Computed values

compound & space group & system & theory & result & measured \\
\hline
HfSi$_{2}$O$_{6}$ & C222, No. 21 & +3.6% shear deformation between [100] and [001] & DFT (PBEsol) & mean distance to the nearest neighbour 1.657 Å; shortest distance from Si to its first shell of neighbours 1.619 Å; longest distance from Si to its first shell of neighbours 1.627 Å & - \\
PbTaCSn & P3m1, No. 156 & with the lattice vectors of GeTaCSn & DFT (PBEsol) & density of states within about 0.2 eV of the Fermi level 0.567 states/eV per atom & - \\
Bi & P4/nmm & at 1.5 GPa & DFT (PBEsol) & volume 32.4 Å³/atom & Bi (R-3m) at ambient pressure: volume 35.38 Å³/atom (diffraction) \\
Bi$_{3}$PO$_{7}$ & P-1, No. 2 & - & DFT (PBE) & formation energy -1.40 eV/atom & - \\
Ta$_{3}$WC$_{4}$ & Pm-3m, No. 221 & - & MACE-MPA-0 (machine-learned potential) & lowest optical phonon at the zone centre (negative if imaginary) 41.85 cm⁻¹ & - \\
EuNdC$_{12}$ & Fm-3m, No. 225 & - & PBE+U & formation energy 2.02 eV/atom & - \\
rutile-type ZrO$_{2}$ & - & under biaxial strain of +1.2% in the (001) plane & DFT (PBEsol) & lattice constant a 4.912 Å; lattice constant c 3.219 Å; density 5.269 g/cm³; mean distance to the nearest neighbour 2.101 Å; shortest distance from O to its first shell of neighbours 2.101 Å; longest distance from O to its first shell of neighbours 2.122 Å & unstrained ZrO2 (α, monoclinic, P21/c): density 5.68 g/cm³ (293 K) \\
Ruddlesden–Popper Sr$_{3}$Co$_{2}$O$_{5}$Cl$_{2}$ & - & - & DFT-LDA & net magnetic moment 0.27 μB/atom & - \\